| Crystal | Symmetry | Case | Method | Remark | Theoretical minimum direct band gap [eV] | expt. |
|---|---|---|---|---|---|---|
| CaSb2O6 | P-31m, #162 | in the unit cell of PbSb2O6 | PBE | - | 3.007 | - |
| beta-Li2SO4 | P21/c, #14 | -1% strain applied along the [010] axis | HSE06@PBE | - | 7.973 | - |
| SnGeSi2O8 | Pm, #6 | - | PBE0@PBE | - | 5.044 | - |
| Al2PAs | P3m1, #156 | under 1.5 GPa pressure | PBE+D3(BJ) | - | 1.836 | - |
| Hf2ScKO6 | P4/mmm, #123 | in the unit cell of KScTi2O6 | PBEsol | - | 1.984 | - |
| AlScN2 | P4/mmm, #123 | - | PBEsol | - | 0.603 | - |
| SnTiGe2O8 | Cmmm, #65 | in the unit cell of HfSnGe2O8 | HSE06 | - | 3.455 | - |
| SnSi7Ge8 | Cm, #8 | (100) in-plane biaxial strain of +1.2% | HSE06@PBE | - | 0.792 | - |
| LiIO3 | P63, #173 | (0001) biaxial strain, ε∥ = +2%, ε⊥ = 0 | GLLB-SC | - | 6.267 | - |
| AsGaSe2Te | R3m, #160 | in the unit cell of SbGaSe2Te | optB88-vdW | - | 0.441 | - |
| Ge2NCl | - | sheet, +2% biaxial strain in its plane | HSE06@PBE | - | 1.855 | - |
| MoSe2 | - | two-dimensional structure | RPBE | - | 1.378 | - |
| InB3As4 | P-43m | - | HSE06 | - | 0.651 | - |
| WSSe | R3m, #160 | in the unit cell of ReSSe | rVV10 | - | 1.827 | WSSe (alloy, P63/mmc): optical gap 1.77 eV (1 layer, micro-photoluminescence peak) |
| GeSi11 | C2, #5 | shear strain of +0.75% between the [100] and [010] directions | HSE06@PBE | - | 1.192 | - |
| As2Te3 | - | two-dimensional structure, uniaxial strain of +1.5% parallel to the shortest primitive vector | r2SCAN | - | 0.852 | - |
| Ge3Si5 | Pm | -1.6% uniaxial strain along [100] | HSEsol | - | 0.593 | - |
| rutile TiO2 | - | (001) in-plane biaxial strain of +1.5% | GW (G0W0 from PBE) | - | 3.070 | unstrained TiO2 (rutile, P42/mnm): smallest direct gap 3.2 eV |
| CaNa2OF2 | P4/mmm, #123 | (001) in-plane biaxial strain of +0.5% | LDA (VWN) | - | 2.007 | - |
| SnSiO4 | Pmmm | at 10 GPa | HSE06@PBE | - | 3.826 | - |
| AlGaN2 | R3m, #160 | +0.75% strain applied along the [11-20] axis | LDA | - | 2.713 | - |
| CdHgSTe | P3m1, #156 | under uniaxial strain of +1.5% in the [11-20] direction, other dimensions fixed | HSE03 | doubtful: the gap is so narrow that the bands may be crossed or inverted | 0.158 | - |
| wurtzite BeTe | P63mc | - | GW (G0W0 from LDA) | - | 3.716 | BeTe (F-43m): smallest direct gap 4.2 eV |
| Al3Ga5Se8 | P3m1, #156 | (0001) in-plane biaxial strain of -2% | HSE06@PBE | - | 2.613 | - |